## Heusler Ru2TiSn (Fm-3m, cubic), for T = 600 K
DFT (r2SCAN) results
frequency ω at which the normalized cumulative κL of 100 nm grains reaches 50%: 131 cm^-1
frequency ω at which the normalized cumulative κL of 100 nm grains reaches 90%: 224 cm^-1

## Ti(IO3)4 (titanium(IV) iodate) (P-1, triclinic), conduction-band electrons
r²SCAN + spin-orbit coupling results
max. power factor/τ (Seebeck magnitude ≥ 100 μV/K, T = 300 K): 4.7 ×10¹⁰ W/(m K² s)

## MgGa2Te4 (I-4), holes
HSE06 + spin-orbit coupling results
largest ratio of power factor to scattering time at room temperature: 7.4 ×10¹⁰ W/(m K² s)
largest ratio of power factor to scattering time at 600 K: 20 ×10¹⁰ W/(m K² s)
largest ratio of power factor to scattering time at 900 K: 35 ×10¹⁰ W/(m K² s)

## Ba2ZnSe3 (Pnma), at 300 K
r²SCAN+rVV10 results
frequency ω at which the normalized cumulative κL of 100 nm grains reaches 50%: 43 cm^-1
frequency ω at which the normalized cumulative κL of 100 nm grains reaches 90%: 100 cm^-1

## NiSeO4·H2O (C2/c), at 300 K
r²SCAN+U results
lattice thermal conductivity along the a axis: 5.1 W m-1 K-1
κL along b: 4.5 W m-1 K-1
lattice part of the thermal conductivity along c: 3.2 W m-1 K-1

## hexagonal zirconium monoxide, for T = 300 K
DFT (r2SCAN) results
frequency at 50% cumulative lattice thermal conductivity: 120 cm^-1
frequency at 90% cumulative lattice thermal conductivity: 211 cm^-1

## HfV3O9 (Cc, monoclinic)
r²SCAN+U results
shortest V–O distance: 1.68 Å
shortest Hf–O distance: 2.05 Å

## Y3CrO6 (R-3, rhombohedral), for T = 600 K
r²SCAN+U results
lattice thermal conductivity along the a axis: 6.5 W m-1 K-1
κL along b: 6.5 W m-1 K-1
lattice part of the thermal conductivity along c: 5.5 W m-1 K-1

## Y2MgF8 (C2/m, monoclinic), p-type carriers
r²SCAN + spin-orbit coupling results
remark: The holes are so heavy that they may hop rather than move in bands, which the calculation assumes
thermoelectric power at 600 K and a carrier density of 1e+18 cm⁻³: 847 μV K⁻¹
thermoelectric power at 600 K and a carrier density of 1e+19 cm⁻³: 649 μV K⁻¹
thermoelectric power at 600 K and a carrier density of 1e+20 cm⁻³: 450 μV K⁻¹
thermoelectric power at 600 K and a carrier density of 1e+21 cm⁻³: 250 μV K⁻¹

## Pt2GeO6 (C2/m), holes
r²SCAN + spin-orbit coupling results
thermoelectric power at 600 K and a carrier density of 1e+18 cm⁻³: 774 μV K⁻¹
thermoelectric power at 600 K and a carrier density of 1e+19 cm⁻³: 576 μV K⁻¹
thermoelectric power at 600 K and a carrier density of 1e+20 cm⁻³: 378 μV K⁻¹
thermoelectric power at 600 K and a carrier density of 1e+21 cm⁻³: 186 μV K⁻¹

## CaPd3In2 (P63/mmc, hexagonal)
DFT (r2SCAN) results
single-axis rms displacement u_rms (Ca, 0 K): 0.052 Å
single-axis rms displacement u_rms (Pd, 0 K): 0.041 Å
single-axis rms displacement u_rms (In, 0 K): 0.039 Å

## ordered Hf0.5Ti0.5O2 (I41md, tetragonal)
DFT (r2SCAN) results
remark: signs depend on the cell's orientation
second harmonic generation (SHG) coefficient d33: 2.72 pm/V
second harmonic generation (SHG) coefficient d31: -0.31 pm/V

## rutile titania (P42/mnm, tetragonal), p-type carriers
HSE06 + spin-orbit coupling results
thermoelectric power at 900 K and a carrier density of 1e+18 cm⁻³: 727 μV K⁻¹
thermoelectric power at 900 K and a carrier density of 1e+19 cm⁻³: 528 μV K⁻¹
thermoelectric power at 900 K and a carrier density of 1e+20 cm⁻³: 332 μV K⁻¹
thermoelectric power at 900 K and a carrier density of 1e+21 cm⁻³: 149 μV K⁻¹

## LaNbO4 (Cmc21)
hybrid DFT (HSE06) results
optical dielectric constant: 4.64
refractive index (RI): 2.15
birefringence: 0.077
R (below Eg): 0.134
electronic contribution to the polarizability: 10.7 Å³ per formula unit
measured: LaNbO4 (C2/c): refractive index = 2.105 (at 589 nm, middle principal value)

## MgHg3Se4 (P-43m), electrons
r²SCAN + spin-orbit coupling results
remark: The undoped crystal's own electrons and holes change the coefficient by 10 μV/K or more up to 10¹⁸ per cm³ at 600 K and up to 10¹⁹ at 900 K, and the second set's often at heavier doping and lower temperature too. Those values hang on the gap, and on giving electrons and holes the same relaxation time. r2SCAN usually makes a gap too narrow. HSE06 gives these bands a gap of 0.65 eV
thermoelectric power at 600 K and a carrier density of 1e+18 cm⁻³: -165 μV K⁻¹
thermoelectric power at 600 K and a carrier density of 1e+19 cm⁻³: -89 μV K⁻¹

## PbLa3VO8 (Cmcm, orthorhombic)
DFT (r2SCAN) results
volume: 16.1 Å^3/atom
measured: volume = 15.94 Å³/atom (100 K, diffraction)